YPd$_{2}$ (space group Fd$\bar{3}$m, no. 227) / r2SCAN (remark: doubtful: two programs disagree under PBEsol) / volume per atom: 18.7 A^3/atom
Nb$_{2}$MnIn (space group P4/mmm, no. 123), under biaxial strain of -0.5% in the (001) plane / MACE-MPA-0 (machine-learned potential) / volume per atom: 17.4 A^3/atom
TiNbPd$_{8}$ (space group P4/m, no. 83), under 2 GPa / PET-MAD-S 1.6 (machine-learned potential) / volume per atom: 15.0 A^3/atom
BaHSI (space group P6$_{3}$mc, no. 186) / LDA / volume per atom: 30.8 A^3/atom
Ti$_{5}$W (space group P6/mmm, no. 191) / r2SCAN / volume per atom: 16.6 A^3/atom
Mg$_{2}$GdAg (space group I4/mmm, no. 139), under 3 GPa / vdW-DF2 / volume per atom: 22.1 A^3/atom
AuCu$_{2}$Al (space group F$\bar{4}$3m, no. 216) / EAM (force field) / volume per atom: 14.4 A^3/atom
Y2TaCo2 (space group Immm), +3% biaxial strain in the (001) plane / PBEsol / volume per atom: 19.2 A^3/atom
PbSbSe2I (space group C2/m), at 1.5 GPa / HSE06 / volume per atom: 31.5 A^3/atom
ZrTe2 (space group P63mc) / rev-vdW-DF2 / volume per atom: 30.4 A^3/atom
Co$_{7}$AuIn$_{4}$ (space group P$\bar{6}$m2, no. 187) / PET-OMat-S (machine-learned potential) / volume per atom: 15.1 A^3/atom
La$_{3}$Cu$_{2}$Zn$_{4}$ (space group C2/m, no. 12) / r2SCAN / volume per atom: 21.9 A^3/atom
Zr$_{3}$VMoC$_{5}$ (space group Cm, no. 8) / PET-OMat-S (machine-learned potential) / volume per atom: 11.6 A^3/atom
YAg$_{2}$Ga$_{2}$ (space group I4/mmm, no. 139), under 5 GPa / PET-OMat-S (machine-learned potential) / volume per atom: 18.9 A^3/atom
Cs3AsS4 (space group I-43m) / r2SCAN+D3(BJ)-ATM / volume per atom: 35.9 A^3/atom
AlGaS2Te (space group Pmm2) / r2SCAN / volume per atom: 25.8 A^3/atom
AuSi$_{4}$Sb$_{2}$ (space group C2/m, no. 12), under biaxial strain of -2% in the (001) plane / LDA / volume per atom: 20.2 A^3/atom
Mg$_{3}$S$_{2}$Te (space group Immm, no. 71) / LDA / volume per atom: 19.6 A^3/atom
LuAu$_{2}$ (space group P6/mmm, no. 191), uniaxial strain ε = +2.4% along [0001] / PET-OMat-S (machine-learned potential) / volume per atom: 21.4 A^3/atom
BaAl2GeO6 (space group R-3) / MACE-MPA-0+D3(BJ) (machine-learned potential) / volume per atom: 13.3 A^3/atom
calcite-type magnesium carbonate / PET-MAD-S 1.6 (machine-learned potential) / volume per atom: 9.3 A^3/atom [lab value: volume 9.30 Å³/atom (diffraction)]
ErTiSi (space group P4/nmm) / PBEsol / volume per atom: 19.9 A^3/atom
LaAu$_{2}$Hg$_{2}$ (space group I4/mmm, no. 139) / HSE06 / volume per atom: 24.0 A^3/atom
Ru$_{2}$Co$_{2}$Al$_{7}$ (space group C2/m, no. 12) / r2SCAN / volume per atom: 13.8 A^3/atom
PuZn2 (space group Fd-3m) / HSE06 / volume per atom: 19.6 A^3/atom [lab value: volume 19.47 Å³/atom (diffraction)]
MgZnSe$_{2}$ (space group P3m1, no. 156), uniaxial strain ε = +1.5% along [0001] / r2SCAN / volume per atom: 24.6 A^3/atom
ZrTa3Pt2Ge4 (space group Cm), -1% uniaxial strain along [001] / r2SCAN / volume per atom: 16.8 A^3/atom
La$_{2}$RhPt$_{3}$Sn$_{4}$ (space group P$\bar{4}$m2, no. 115), under 2 GPa / PET-OMat-S (machine-learned potential) / volume per atom: 22.4 A^3/atom
ZrTiS$_{4}$ (space group P2/m, no. 10), under biaxial strain of -3% in the (100) plane / LDA / volume per atom: 18.2 A^3/atom
Zn$_{3}$Ge (space group Immm, no. 71) / r2SCAN / volume per atom: 16.2 A^3/atom
LuFeSi (space group Cmcm, no. 63) / HSE06 (remark: doubtful: it relaxed to a cell whose proportions differ from the given one's by over 8%) / volume per atom: 17.6 A^3/atom
CuNi$_{3}$S$_{4}$ (space group P$\bar{4}$3m, no. 215) / r2SCAN / volume per atom: 16.2 A^3/atom